cubic BaSnO$_{3}$ (space group Pm$\bar{3}$m, no. 221)
functional: HSE06 (on a learned potential's structures, which DFT didn't relax again where its forces were small, with any size correction from that potential's own relaxations, and in HSE06's lattice)
HSE06 migration energy for vacancy-mediated O diffusion along the most favorable pathway: 0.83 eV

CsAgPSe$_{3}$ (space group P2$_{1}$/c, no. 14), substitutional Pd impurity at the Ag site
functional: r²SCAN+rVV10, against HSE06's band edges
distance of the deepest charge transition level from the closer band edge: 0.94 eV
donor ionization energy: 1.79 eV
acceptor transition level of the dopant relative to the valence-band maximum: 1.47 eV

Sr$_{2}$NiGe$_{3}$ (space group P6/mmm, no. 191)
functional: DFT-r2SCAN
total magnetic moment per atom: 0.00 μB per atom

Y7HgZr8N16 (space group P-1)
functional: DFT-PBEsol
bulk modulus K: 212 GPa

Bi$_{3}$WO$_{7}$ (space group C2, no. 5)
functional: DFT-HSE06
computed bandgap energy: 1.37 eV

Mg$_{2}$CdZn$_{2}$S$_{5}$ (space group Cm, no. 8)
functional: DD-r²SCANH with spin-orbit coupling
offset of the lowest direct gap above the band gap computed with DD-r²SCANH: 0.00 eV

Cu4Mo5O17 (space group P-1)
functional: r²SCAN+U
total magnetic moment per atom: 0.00 μB per atom

NbMo3 (space group Fm-3m)
functional: DFT-r2SCAN
bulk modulus K: 249 GPa

Y2O2(TeO3) (space group P21/c)
functional: DFT-HSE06
computed minimum direct energy gap: 4.82 eV
computed E$_{g}$^SOC: 4.78 eV

CdGeO$_{3}$ ilmenite
functional: DFT-r2SCAN
bulk modulus K: 176 GPa

Fe7Ni5 (space group Cmmm), (041) surface
functional: DFT-r2SCAN
work function Φ: 4.59 eV

(112) Mg$_{2}$SeS surface (space group P$\bar{4}$m2, no. 115)
functional: r²SCAN+rVV10
surface energy σ: 0.69 J m⁻²

(210) Nb$_{3}$Mo surface (space group Pm$\bar{3}$n, no. 223)
functional: DFT-r2SCAN
work function Φ: 4.00 eV

Ba$_{8}$AuSb$_{5}$ (space group I$\bar{4}$, no. 82)
functional: r²SCAN+rVV10
cell volume per atom: 40.2 Å³/atom

Ag4CdGe2S7 (space group Cc), (11-1) surface
functional: DFT-r2SCAN
surface energy σ: 0.29 J m⁻²

NbNiB$_{3}$ (space group Cmcm, no. 63)
functional: DFT-PBEsol
mass density: 7.02 g/cm3
E$_{hull}$ (compound itself excluded from the hull): 25 meV/atom
DOS at the Fermi level: 0.56 per eV per atom

(001) Y$_{2}$Cu$_{2}$Zn surface (space group Immm, no. 71)
functional: DFT-r2SCAN
remark: on (001), with the saddle 0.65 eV below the gas
energy barrier for dissociating gaseous H$_{2}$O on the surface (r²SCAN): 0.00 eV

RuSn (space group P2$_{1}$3, no. 198)
functional: r²SCAN, for its lowest face
specific surface energy: 1.39 J m⁻²
electron work function: 4.50 eV

LiRuSn$_{4}$ (space group I4/mcm, no. 140)
functional: r²SCAN+rVV10
computed bandgap energy: 0.00 eV

2H-NbS$_{2}$
functional: r²SCAN+rVV10
computed bandgap energy: 0.15 eV
measured: band gap = 0 eV (a metal, no gap)

(011) NbSi surface (space group Immm, no. 71)
functional: DFT-r2SCAN
work function Φ: 4.50 eV

(110) Cu$_{5}$Sn$_{7}$ surface (space group I4mm, no. 107)
functional: DFT-r2SCAN
surface energy σ: 0.43 J m⁻²

Eu$_{2}$In$_{3}$Al (space group P3m1, no. 156)
functional: DFT-r2SCAN
remark: the magnetic order is undecided
largest atomic magnetic moment: 6.88 μ_B
magnetization: 1.02 T
magnitude of the spin polarization at the Fermi level: 63 %
energy change from FM to the most stable non-FM ordering: 9 meV per magnetic atom

Ti$_{3}$FeAs$_{2}$ (space group P$\bar{4}$m2, no. 115)
functional: DFT-r2SCAN
mass density: 6.40 g/cm3
E$_{hull}$ (compound itself excluded from the hull): 45 meV/atom
cohesive energy E$_{c}$: 4.88 eV atom⁻¹
DOS at the Fermi level: 0.58 per eV per atom